Band gap, by material and method

rutile MgF2. Calculations give 10.83 eV with mBJ, 9.47 eV with HSE06 and 11.32 eV with GW (G₀W₀@PBE). Experiment gives 11.8 eV (optical gap, single crystal), 12.0 eV and 12.4 eV (reflectance).

Ni(SCN)2 (C2/m). Calculations give 2.67 eV with mBJ, 2.80 eV with HSE06 and 0.00 eV with LDA. In the lab it is 2.5 eV (powder, diffuse reflectance).

pyrite-type NiS2 (Pa-3). Calculations give 3.04 eV with PBE0, 0.00 eV with PBE and 0.55 eV with r2SCAN. Measurements give 0.3 eV (cubic pyrite, 300 K, optical studies) and 0.27 eV (vaesite, 300 K, approximate value).

GdCo9Si4 (I4/mcm). Calculations give 0.00 eV with r2SCAN. Measurements give 0 eV (metallic, no gap).

Na2Ti6O13 (C2/m). Calculations give 5.47 eV with PBE0, 3.46 eV with r2SCAN and 3.11 eV with LDA. Experiment gives 3.5 eV (powder).

double perovskite Sr2CaTeO6. Calculations give 4.33 eV with r2SCAN, 5.39 eV with HSE06 and 3.50 eV with PBEsol. In the lab it is 3.75 eV (monoclinic double perovskite, ceramic, UV-vis diffuse reflectance).

FeSi-type OsSi (P213). Calculations give 0.48 eV with LDA, 0.50 eV with PBEsol and 0.51 eV with PBE. Measurements give 0.34 eV (cubic).

LuFeO3 (Pnma). Calculations give 1.20 eV with r²SCAN+rVV10. In the lab it is 2.06 eV (optical gap, orthorhombic perovskite, powder, UV-visible absorbance).

UNiGa5 (P4/mmm). Calculations give 0.00 eV with r2SCAN. In the lab it is 0 eV (a metal, no gap).

LaOI (P4/nmm). Calculations give 3.82 eV with r2SCAN, 5.42 eV with GW (G₀W₀@PBE) and 3.22 eV with PBEsol. In the lab it is 4.82 eV (powder, diffuse reflectance).

Pb4SeBr6 (Imm2). Calculations give 2.73 eV with HSE06, 2.29 eV with r²SCAN+rVV10 and 2.30 eV with r2SCAN. Measurements give 1.6 eV (optical gap, reflection spectra).

monoclinic As2Se3 (P21/c). Calculations give 2.20 eV with GW (G₀W₀@r²SCAN), 2.30 eV with HISS and 1.15 eV with LDA. Measurements give 2.0 eV (optical gap, monoclinic, single crystal, 10 K, direct-transition fit to absorption edge), 2.1 eV (crystalline), 1.85 eV and 1.8 eV.